- FeOF (1 0 0) surface (P42/m): r²SCAN+U IP 7.73 eV
- Mg2NCl (R-3m), (0001) surface: DFT (r2SCAN) IP 5.84 eV
- NiZnSi2O6 (0 1 0) surface (C2/c): DFT (r2SCAN) IP 6.47 eV
- Be2TeSe (1 0 2) surface (I-42d): r²SCAN+rVV10 IP 5.83 eV
- MoMgN2 (10-10) surface (P63/mmc): DFT (r2SCAN) IP 3.37 eV
- CaFe2O4-type Y2SrO4 (0 0 1) surface: DFT (r2SCAN) IP 5.36 eV
- HgGe(PO4)2 (C2/m), (10-1) surface: DFT (r2SCAN) IP 8.25 eV
- Ni2CrO5B ludwigite (2 0 1) surface: r²SCAN+U IP 5.00 eV
- Mg3Se2S (01-12) surface (P-3m1): DFT (r2SCAN) IP 5.36 eV
- BeZn2O3 (1 0 0) surface (Imm2): r²SCAN+rVV10 IP 6.31 eV
- Ba4TiSn3Si12O36 (P312), (0001) surface: DFT (r2SCAN) IP 3.41 eV
- InNaK2F6 (1 0 0) surface (Fm-3m): DFT (r2SCAN) IP 7.36 eV
- YLaO3 (1 1 1) surface (Ibca): DFT (r2SCAN) IP 5.08 eV
- Ba4In6O13 (Iba2), (100) surface: DFT (r2SCAN) IP 5.51 eV
- CaGa2SnAs4 (I-42m), (103) surface: r²SCAN+rVV10 IP 4.58 eV
- Cd2TeSe (1 1 2) surface (P-4m2): r²SCAN+rVV10 IP 5.70 eV
- ZrCu2Tl2S4 (0 0 1) surface (C2/m): r²SCAN+rVV10 IP 3.69 eV
- KTb2CuSe4 (Cmcm), (130) surface: DFT (r2SCAN) (remark: 4f levels left out) IP 4.56 eV
- SnAg2TeSe2 (1 0 0) surface (Cmc21): r²SCAN+rVV10 IP 5.41 eV
- walstromite (Ca2BaSi3O9), (0 0 1) surface: DFT (r2SCAN) IP 5.87 eV
- NaS2 (0 0 1) surface (I-42d): DFT (r2SCAN) IP 4.38 eV
- TiLi2TeO6 (1 1 0) surface (P2/c): DFT (r2SCAN) IP 7.23 eV
- Ga4In2O9 (1 0 0) surface (C2/m): DFT (r2SCAN) IP 6.96 eV
- Ti2V2O7 (P-1), (120) surface: DFT (r2SCAN) IP 4.96 eV
- CeLi8O6 (0001) surface (R-3): DFT (r2SCAN) IP 4.18 eV
- wolframite TaInO4 (0 1 0) surface: DFT (r2SCAN) IP 7.30 eV
- ScRbTe2 (10-14) surface (R-3m): DFT (r2SCAN) IP 4.42 eV
- NbGaI8 (1 1 -1) surface (C2/m): r²SCAN+U IP 6.42 eV
- Sr2Mo3O8 (P63mc), (11-20) surface: r²SCAN+U IP 4.11 eV
- alpha-SnS (Pnma), (100) surface: r²SCAN+rVV10 IP 4.60 eV; vs measured: ionisation energy = 4.71 eV (single crystal, (100) face, XPS valence band edge and secondary electron cutoff)
- BiSr2KO5 (0 1 1) surface (Immm): DFT (r2SCAN) IP 4.05 eV
- PbAl2Te (1 1 0) surface (I-42d): r²SCAN+rVV10 IP 4.49 eV